First-principles data

When Cs2AgScCl6 (space group Fm-3m) is calculated with MACE-MPA-0 (machine-learned potential), the lowest zone-centre optic mode frequency (negative when imaginary) is 41.13 cm⁻¹.

We ran PET-OMat-S (machine-learned potential) on Li2TaAsO6 (space group R3, #146) and found that its C44 is 143.4 GPa, its polycrystalline Poisson's ratio ν (Hill average) is 0.191, its polycrystalline longitudinal sound velocity is 7.084 km s⁻¹, its transverse elastic wave velocity in the polycrystal is 4.377 km s⁻¹ and its θ_D from the mean sound velocity is 670.6 K.

We ran DFT (PBEsol) on Cd5Ga3 (space group Pmmm, #47) (+1% biaxial strain in the (010) plane) and found that its largest Ga–ligand distance in the first coordination shell is 3.373 angstrom and its ε_⊥ (normal to the (010) plane) is -0.882 %.

When a sheet of C (-1.5% biaxial strain in its plane) is calculated with PET-MAD-S 1.6 (machine-learned potential), the E_strained − E_unstrained is 14.01 meV/atom and the average in-plane stress (tensile positive) is -6.535 N/m.

We ran DFT (PBE) on B1 BaS (+1% biaxial strain in the (001) plane) (remark: doubtful) and found that its conduction-band effective mass is 0.45 mₑ.

We ran WC on a two-dimensional crystal of WSSe and found that its vacuum work function is 5.3 eV.

We ran DFT (PBE) on norsethite BaMgC2O6 (space group R-3c, #167) (at 12 GPa) and found that its volumetric strain is -13.21 %.

When NbWTi2O8 (space group Pm) (-1.5% biaxial strain in the (001) plane) is calculated with rSCAN, the near-Fermi-level density of states (DOS, window half-width ≈ 0.4 eV) is 0.386 states/eV per atom.

When Ta2NbC3 (space group P-6, #174) is calculated with r2SCAN meta-GGA, the near-Fermi-level density of states (DOS, window half-width ≈ 0.2 eV) is 0.586 states/eV per atom.

We ran GLLB-SC on Sn3GeSi2N8 (space group Pm) (+1.5% biaxial strain in the (100) plane) and found that its conduction-band effective mass is 0.26 mₑ.

When ScBa2TaO6 (space group Amm2, #38) (on the lattice of ScPb2TaO6) is calculated with DFT (PBE), the conduction-band effective mass is 0.70 mₑ.

We ran DFT (PBE) on Pb2AlTaO6 (space group Fm-3m, #225) and found that its C44 is 107.0 GPa, its polycrystalline Poisson's ratio ν (Hill average) is 0.280, its polycrystalline longitudinal sound velocity is 5.491 km s⁻¹, its transverse elastic wave velocity in the polycrystal is 3.037 km s⁻¹ and its θ_D from the mean sound velocity is 435.2 K.

When Li3Sb (space group Fm-3m, #225) (-2.4% biaxial strain in the (111) plane) is calculated with DFT (PBE), the static dielectric constant κ is 20.

We ran DFT (PBE) on HgZn3S4 (space group P3m1, #156) (-1.5% biaxial strain in the (0001) plane) (remark: doubtful) and found that its static dielectric constant κ is 12.

We ran DFT (PBE) on InGaSTe (space group Pm) (remark: doubtful: the k-points may have missed a band edge, or a crossing of bands) and found that its conduction-band effective mass is 0.36 mₑ.

We ran DFT (PBE) on ScTaO4 (space group C2/c) and found that its atomic volume is 11 Å³ per atom.

We ran DFT-LDA on wurtzite ZnSe and found that its atomic volume is 22 Å³ per atom. In the lab, it shows a volume of 22.39 Å³/atom (diffraction).

When GeO2 (space group C2/c, #15) (+0.8% biaxial strain in the (001) plane) is calculated with PET-OMat-S (machine-learned potential), the E_strained − E_unstrained is 0.504 meV/atom and the average of the two in-plane principal stresses (tension taken as positive) is 0.592 GPa.

When HfCu (space group Pm-3m) is calculated with PET-OMAD-S (machine-learned potential), the bulk modulus K is 126 GPa.

When Ta3Te4 (space group C2/m, #12) is calculated with PET-OMat-S (machine-learned potential), the atomic volume is 24 Å³ per atom.

We ran DFT (PBEsol) on ZrHfN2 (space group P4/mmm) and found that its near-Fermi-level density of states (DOS, window half-width ≈ 0.2 eV) is 0.308 states/eV per atom and its Fermi velocity averaged over the Fermi surface is 10.11 10⁵ m/s.

When SiGe3 (space group P-4m2, #115) is calculated with GFN1-xTB (tight binding) (remark: without LO-TO splitting), the highest Γ-point phonon frequency is 319 cm⁻¹.

We ran DFT (PBE) on WMoN2 (space group P-3m1, #164) (-1% biaxial strain in the (0001) plane) (remark: doubtful: the k-mesh, or the interpolation on it, may be too coarse) and found that its near-Fermi-level density of states (DOS, window half-width ≈ 0.2 eV) is 0.456 states/eV per atom.

When In2GaAs3 (space group I-4m2, #119) is calculated with PET-OMAD-S (machine-learned potential), the atomic volume is 26 Å³ per atom.